Computed values

According to r²SCAN+rVV10, Ba2CdNpS5 (Cmc2_1, no. 36) has a volume of 26.6 Å³ per atom.

At the r²SCAN level, Ca3Pd4Ga7 (C2/m, no. 12) shows a volume of 18.5 Å³ per atom.

In experiments on YMg (Pm-3m), the volume is 27.65 Å³/atom (diffraction). At the r²SCAN level, YMg (Cmmm, no. 65) shows a volume of 27.9 Å³ per atom.

According to r²SCAN+rVV10, BaPdH2Cl8 (P-1, no. 2) has a volume of 21.9 Å³ per atom.

At the r²SCAN level, KBeAsO4 (I-4, no. 82) shows a volume of 13.9 Å³ per atom.

According to r²SCAN+U, NaAl2WO6 (C2/c) has a volume of 11.5 Å³ per atom.

At the r²SCAN level, La4YSn3 (I4/mcm) shows a volume of 31.9 Å³ per atom.

At the r²SCAN+rVV10 level, NaPbYCl6 (P-31c, no. 163) shows a volume of 28.1 Å³ per atom.

According to r²SCAN+U+rVV10, LiTlMnCl6 (P312, no. 149) has a volume of 22.3 Å³ per atom.

At the r²SCAN+rVV10 level, MnIn2Se2S2 (C2, no. 5) shows a volume of 26.1 Å³ per atom.

According to r²SCAN, InSe2 (Cmcm) has a volume of 24.7 Å³ per atom.

At the r²SCAN level, Nb10C7 (C2/m, no. 12) shows a volume of 13.0 Å³ per atom.

According to r²SCAN, HfAu9 (C2/m) has a volume of 17.8 Å³ per atom.

According to r²SCAN+rVV10, KIn2Br3 (I4/mmm, no. 139) has a volume of 35.1 Å³ per atom.

At the r²SCAN level, Ni4Pt7 (P-1, no. 2) shows a volume of 13.9 Å³ per atom.

At the r²SCAN level, SrCa5Mg2 (Immm) shows a volume of 39.9 Å³ per atom.